Computed values

Measurements on CdSe (P63mc) find a volume of 28.05 Å³/atom (diffraction). zinc-blende CdSe (F-43m) was studied in revPBE+D3(BJ), where its V/N equals 28.9 Å³ per atom. In the lab, K3Sb (Fm-3m) shows a volume of 38.29 Å³/atom (diffraction). cubic K₃Sb (Fm3̄m) was studied in SevenNet-l3i5+D3(BJ) (machine-learned potential), where its V/N equals 37.2 Å³ per atom. cubic AlP ((110) in-plane biaxial strain of -0.8%) was studied in DFT-LDA, where its V/N equals 19.8 Å³ per atom. As measured, Lu (P63/mmc) at ambient pressure has a volume of 29.69 Å³/atom (diffraction). hcp Lu (external pressure of 0.5 GPa) was studied in PBE+D3, where its V/N equals 27.4 Å³ per atom. Within PET-OMAD-S (machine-learned potential), SnSi₃ (P3m1) is found to have a V/N of 23.3 Å³ per atom. Within GGA-PBE, TaHfC2 (P-3m1) is found to have a V/N of 12.4 Å³ per atom. Experimentally, La2O3 (Ia-3) has a volume of 18.62 Å³/atom (diffraction). Within PET-OMat-S (machine-learned potential), A-La₂O₃ is found to have a V/N of 16.6 Å³ per atom. As measured, SrS (Fm-3m) has a volume of 27.27 Å³/atom (diffraction). rock-salt SrS was studied in GGA-PBEsol, where its V/N equals 26.6 Å³ per atom. Experimentally, Ga (Cmce) at ambient pressure has a volume of 19.59 Å³/atom (diffraction). Within GGA-PBE, Ga (Cmce) (external pressure of 10 GPa) is found to have a V/N of 17.9 Å³ per atom. ScGaN₂ (P3m1) ((0001) in-plane biaxial strain of +3%) was studied in PET-OMat-S (machine-learned potential), where its V/N equals 13.5 Å³ per atom. As measured, FeSe2 (Pnnm) has a volume of 16.52 Å³/atom (198 K, diffraction). Within PET-OMat-S+D3(BJ) (machine-learned potential), marcasite-type FeSe₂ is found to have a V/N of 16.0 Å³ per atom. When TaAl3 (I4/mmm) is measured, the volume is 15.75 Å³/atom (293 K, diffraction). Within GGA-PBEsol, D022 TaAl3 (I4/mmm) is found to have a V/N of 15.6 Å³ per atom. Measurements on Pt2La (Fd-3m) find a volume of 19.43 Å³/atom (diffraction). Within PET-OMAD-S (machine-learned potential), cubic Laves phase Pt₂La is found to have a V/N of 19.6 Å³ per atom. Measurements on CaSi (Cmcm) find a volume of 24.22 Å³/atom (diffraction). CrB-type CaSi (Cmcm) was studied in GGA-PBEsol, where its V/N equals 23.0 Å³ per atom. As measured, Al2Pt (Fm-3m) has a volume of 17.20 Å³/atom (diffraction). Within rVV10, Al₂Pt (I4/mmm) is found to have a V/N of 15.6 Å³ per atom. Experiment gives BP (F-43m) a volume of 11.77 Å³/atom (diffraction). Within DFT-LDA, zinc-blende BP (F4̄3m) is found to have a V/N of 11.3 Å³ per atom. Experiment gives Sc (P63/mmc) at ambient pressure a volume of 24.81 Å³/atom (diffraction). hcp Sc (P63/mmc) (at 3 GPa) was studied in GGA-PBEsol, where its V/N equals 22.5 Å³ per atom. B₂PSb (P4̄m2) (external pressure of 8 GPa) was studied in PET-OMat-S (machine-learned potential), where its V/N equals 14.0 Å³ per atom. Within r²SCAN, Nb2ZrC (P63/mmc) is found to have a V/N of 16.4 Å³ per atom. When YGa2 (P6/mmm) at ambient pressure is measured, the volume is 21.05 Å³/atom (diffraction). Within r²SCAN, YGa2 (P6/mmm) (at 2 GPa) is found to have a V/N of 20.3 Å³ per atom. Experiment gives unstrained Ti (P63/mmc) a volume of 17.66 Å³/atom (diffraction). ω-Ti ((0001) in-plane biaxial strain of -1%) was studied in MEAM (force field), where its V/N equals 17.5 Å³ per atom. In₄P₃Bi (I4̄2m) was studied in GFN1-xTB (tight binding), where its V/N equals 29.9 Å³ per atom. PbGe₃O₈ (Immm) was studied in GGA-PBEsol, where its V/N equals 10.6 Å³ per atom. SiGe (P3̄m1) was studied in r²SCAN, where its V/N equals 21.3 Å³ per atom. When KBiS2 (R-3m) is measured, the volume is 27.18 Å³/atom (293 K, diffraction). KBiS2 (R-3m) was studied in DFT-LDA, where its V/N equals 26.0 Å³ per atom. As measured, Ru (P63/mmc) has a volume of 13.55 Å³/atom (diffraction). fcc Ru was studied in r²SCAN (remark: doubtful), where its V/N equals 13.6 Å³ per atom. In experiments on Li3Sb (Fm-3m), the volume is 17.64 Å³/atom (diffraction). Within SevenNet-l3i5+D3(BJ) (machine-learned potential), Li₃Sb (Fm3̄m) is found to have a V/N of 16.2 Å³ per atom. Within GGA-PBEsol, Ti₂TaC₂N (P3̄m1) is found to have a V/N of 10.1 Å³ per atom. As measured, NiSi2 (Fm-3m) has a volume of 13.17 Å³/atom (diffraction). NiSi2 (Fm-3m) was studied in GFN1-xTB (tight binding), where its V/N equals 15.0 Å³ per atom. In experiments on unstrained C (Fd-3m), the volume is 5.67 Å³/atom (diffraction). Within GFN1-xTB (tight binding), C (R3̄m) ((0001) in-plane biaxial strain of -1.5%) is found to have a V/N of 8.4 Å³ per atom. When unstrained SiC (F-43m) is measured, the volume is 10.35 Å³/atom (diffraction). 3C-SiC (F4̄3m) ((001) in-plane biaxial strain of -2.4%) was studied in revTPSS, where its V/N equals 10.0 Å³ per atom. Within GGA-PBEsol, Sc₂CuAu (P4/mmm) is found to have a V/N of 17.8 Å³ per atom.